First-principles data

According to GFN1-xTB (tight binding), hexagonal ScTi3N4 (space group P6_3/mmc, no. 194) has a volume of 9.7 Å³/atom. At the r2SCAN level, cubic MoCu3S4 (space group P-43m, no. 215) shows a density of states within about 0.2 eV of the Fermi level of 0.518 states/eV per atom, a spin polarisation near the Fermi level of 99.30 %, a shear modulus (Hill average) of 18.73 GPa, a Young's modulus (Hill average) of 48.88 GPa, an elastic constant C11 of 66.48 GPa and an elastic constant C12 of 29.34 GPa. According to r2SCAN, monoclinic magnesium phosphide (space group C2/m, no. 12) (-2.4% (001) biaxial strain) has a volume of 19.2 Å³/atom. As measured, unstrained Mg3P2 (Pn-3m) has a volume of 20.75 Å³/atom (diffraction). According to DD-RSH-CAM, orthorhombic Mg3SSe2 (space group Immm, no. 71) has an onset of strong absorption (10 per μm) of 5.007 eV, a reflectance at 589 nm of 16.98 %, a refractive index at 589 nm of 2.402, an extinction coefficient at 589 nm of 0.000, a refractive index at 193 nm of 3.602 and an extinction coefficient at 193 nm of 1.846. According to PBEsol+SOC, tetragonal MnPtPd2 (space group P4/mmm, no. 123) has a density of states within about 0.2 eV of the Fermi level of 0.982 states/eV per atom, a largest spin moment on one atom of 3.690 μB and a largest orbital moment on one atom, in size of 0.043 μB. At the AM05 level, tetragonal Li2KICl2 (space group I-42m, no. 121) (remark: doubtful: it includes the strain energy of another functional's geometry) shows a formation energy of -1.63 eV/atom. At the HISS level, tetragonal Y3Pd2Al (space group P4/mmm, no. 123) shows a density of states within about 0.2 eV of the Fermi level of 0.466 states/eV per atom. According to rVV10, C4H8N10O8 (space group P-1) (-0.8% biaxial strain in the (010) plane) has a volume of 9.6 Å³/atom. In the lab, unstrained C4H8N10O8 (P-1) shows a volume of 9.79 Å³/atom (296 K, diffraction). According to PBEsol, monoclinic LiAgPb2S3 (space group Cm, no. 8) (at the lattice parameters of NaLiPb2S3) has an electron effective mass of 0.37 m_e. At the WC level, cubic SrRhAs (space group P2_13, no. 198) shows a volume of 23.0 Å³/atom. According to mBJ, tetragonal MgZnC (space group P4_222, no. 93) has a calculated band gap of 1.22 eV. According to PBEsol, trigonal Ti3PdPt2Si3 (space group P3m1, no. 156) (remark: doubtful: the average over energy may be far from the value at the Fermi level itself, and can even change the other way) has a density of states within about 0.2 eV of the Fermi level of 0.637 states/eV per atom.